| Formula | Space group | System | Theory | Atomic volume [Å³/atom] | lab value |
|---|---|---|---|---|---|
| KBr | P4$_2$/mnm | - | DFT-PBEsol | 50.6 | KBr (Fm-3m): volume 35.94 Å³/atom (diffraction) |
| PtGa | Pm$\bar{3}$m | - | DFT-r2SCAN | 14.8 | - |
| ordered Ga$_{1.5}$Al$_{0.5}$NP | P3m1 | -0.75% uniaxial strain along [11-20] | DFT-PBEsol | 15.4 | - |
| SrGa2Se2Te2 | Cccm | - | r²SCAN+SOC | 30.8 | - |